{"formula": "Sn₂GeC", "sg": "I2₁2₁2₁", "case": "+1.2% (001) biaxial strain", "xc": "PBEsol", "distance from Sn to its farthest first-shell neighbor [angstrom]": 2.773, "ε_zz (z normal to the (001) plane) [%]": -1.497}
{"formula": "Sc₂Ge₂Te₅", "sg": "P3̄m1", "case": "-3% (0001) biaxial strain", "xc": "r2SCAN+rVV10", "calculated direct band gap [eV]": 0.694}
{"formula": "Pt6CoSi", "sg": "P4/mmm", "case": "at 1.5 GPa", "xc": "PBEsol", "DOS within ~0.2 eV of E_F [states/eV per atom]": 1.094, "spin polarisation near the Fermi level [%]": -37.93, "maximum atom-resolved spin moment [μ_B]": 2.129}
{"formula": "BaGa₂As₂", "sg": "P2₁/c", "case": "-4.5% equibiaxial strain in (010), other strain components zero", "xc": "PET-OMAD-S (machine-learned potential)", "strain energy [meV per atom]": 36.59, "mean biaxial stress (tension positive) [GPa]": -5.698}
{"formula": "Cu2ClBr", "sg": "Amm2", "xc": "PET-OMat-S (machine-learned potential)", "remark": "without LO-TO splitting", "maximum zone-center phonon frequency (no LO-TO splitting) [cm-1]": 185}
{"formula": "Ge₃Si", "sg": "P6₃mc", "case": "shear strain of +4.5% between the [0001] and [11̄00] directions", "xc": "PET-MAD-S 1.6 (machine-learned potential)", "strain energy [meV per atom]": 4.919, "tangential stress [GPa]": 1.645}
{"formula": "cubic perovskite AlLaO₃", "case": "+3% [110] uniaxial strain, lateral dimensions fixed", "xc": "r2SCAN", "calculated energy gap [eV]": 3.7, "experimental value": "unstrained AlLaO3 (amorphous): band gap = 5.6 eV"}
{"formula": "NbSeTe", "sg": "P6₃mc", "xc": "PBE+D3(BJ)", "K_0 [GPa]": 46}
{"formula": "D022 vanadium trialuminide", "case": "+3.6% (001) biaxial strain", "xc": "r2SCAN", "atomic volume [Å³ per atom]": 15}
{"formula": "NbC", "sg": "P-6m2", "xc": "LDA", "E_form [eV/atom]": -0.2, "experimental value": "NbC (fcc, Fm-3m): formation enthalpy = -140.6 kJ/mol (298 K)"}
{"formula": "Ba₂TiPbO₆", "sg": "P4/mmm", "xc": "WC", "atomic volume [Å³ per atom]": 14}
{"formula": "Li₂Mg₂CO", "sg": "R3m", "case": "external pressure of 1.5 GPa", "xc": "PBEsol", "length of lattice vector a [angstrom]": 3.649, "lattice parameter c [angstrom]": 17.31, "ρ_calc [g/cm^3]": 2.259, "average nearest-neighbour interatomic distance [angstrom]": 2.138, "min. C–1NN distance [angstrom]": 2.043, "distance from C to its farthest first-shell neighbor [angstrom]": 2.189}
{"formula": "monoclinic hafnium oxide", "xc": "vdW-DF-cx", "remark": "doubtful", "harmonic average of the effective mass of holes over crystal directions [m_0]": 2.529}
{"formula": "InGa₃O₆", "sg": "Cm", "case": "external pressure of 12 GPa", "xc": "GFN1-xTB (tight binding)", "atomic volume [Å³ per atom]": 11}
{"formula": "TiSe₂ (titanium diselenide)", "sg": "P6₃/mmc", "case": "external pressure of 2 GPa", "xc": "PBE+D3(BJ)", "atomic volume [Å³ per atom]": 20, "experimental value": "TiSe2 (P-3m1) at ambient pressure: volume = 21.80 Å³/atom (diffraction)"}
{"formula": "Ti3Rh5", "sg": "Pbam", "case": "+1.12% shear strain between [100] and [001]", "xc": "r2SCAN", "DOS within ~0.4 eV of E_F [states/eV per atom]": 0.484, "strain energy [meV per atom]": 0.588, "tangential stress [GPa]": 1.151}
{"formula": "Ga₃AlO₆", "sg": "Cm", "xc": "PBE", "calculated energy gap [eV]": 2.8, "experimental value": "Al0.5Ga1.5O3 (alloy, monoclinic beta, C2/m): band gap = 5.15 eV (film, XPS energy loss onset)"}
{"formula": "Ti₂Mo₂CN₃", "sg": "P3m1", "case": "-1.5% [0001] uniaxial strain, lateral dimensions fixed", "xc": "rev-vdW-DF2", "remark": "doubtful", "net spin moment [μB per atom]": 0.1}
{"formula": "zinc-blende InP", "sg": "F-43m", "case": "+2.4% uniaxial strain along [001]", "xc": "PBE0", "calculated energy gap [eV]": 1.9, "experimental value": "unstrained InP (zinc blende, F-43m): band gap = 1.34 eV (300 K)"}
{"formula": "Zn3TeO6", "sg": "R3", "case": "-2.4% biaxial strain in the (0001) plane", "xc": "PBEsol", "calculated energy gap [eV]": 1.2}
{"formula": "ScGe₂InTe₅", "sg": "P3m1", "xc": "PBEsol", "remark": "doubtful", "DOS within ~0.2 eV of E_F [states/eV per atom]": 0.148}
{"formula": "ZrTiSi2", "sg": "Pmn21", "case": "at 5 GPa", "xc": "PET-OMat-S (machine-learned potential)", "atomic volume [Å³ per atom]": 16}
{"formula": "KNa₂SbCl₆", "sg": "P4/m", "xc": "PBE", "atomic volume [Å³ per atom]": 32}
{"formula": "TiCoIrAl", "sg": "Pmmm", "xc": "r2SCAN", "DOS within ~0.2 eV of E_F [states/eV per atom]": 0.439, "Fermi velocity averaged over the Fermi surface [10⁵ m/s]": 4.267}
{"formula": "ScAlGa₂O₆", "sg": "R3", "xc": "MACE-MPA-0 (machine-learned potential)", "K_0 [GPa]": 191}
{"formula": "alpha-quartz SiO2", "sg": "P3121", "case": "-1.5% biaxial strain in the (0001) plane, other dimensions held", "xc": "PET-OMat-S (machine-learned potential)", "strain energy [meV per atom]": 1.929, "mean biaxial stress (tension positive) [GPa]": -1.585}
{"formula": "Al₂SeS", "case": "free-standing 2D crystal", "xc": "PBE+D3(BJ)", "calculated direct band gap [eV]": 2.045}
{"formula": "Al₃GaO₆", "sg": "R3", "xc": "PBE0@PBE", "calculated energy gap [eV]": 7.4, "experimental value": "Al3GaO6 (alloy, R-3c): band gap = 7.88 eV (film, XPS energy-loss onset)"}
{"formula": "CdBe₃F₈", "sg": "C2/m", "xc": "GW (G0W0@PBEsol)", "calculated energy gap [eV]": 9.0}
{"formula": "Ba₂FeB₂O₆", "sg": "P2₁/c", "xc": "r2SCAN", "maximum atom-resolved spin moment [μ_B]": 3.650}
{"formula": "YCr₄Al₈", "sg": "I4/mmm", "xc": "PBE", "E_form [eV/atom]": -0.2}
{"formula": "Ga₂TeSe", "sg": "P3̄m1", "case": "+1.5% strain applied along the [11̄00] axis", "xc": "r2SCAN+rVV10", "atomic volume [Å³ per atom]": 28}